- Sr2RhHfO6 (C2/m): r2SCAN meta-GGA net magnetization 0.10 μB/atom
- CaMoO4 (P4/nbm): HSE06 hybrid DFT theoretical E_gap 4.37 eV; vs lab value: CaMoO4 (tetragonal scheelite, I41/a): band gap 3.79 eV (powder, UV-vis diffuse reflectance)
- HfCoAs (Pnma): r2SCAN meta-GGA cell volume per atom 14.6 Å3/atom
- Hf6Zr3N (P63/mcm): r2SCAN meta-GGA theoretical E_gap 0.00 eV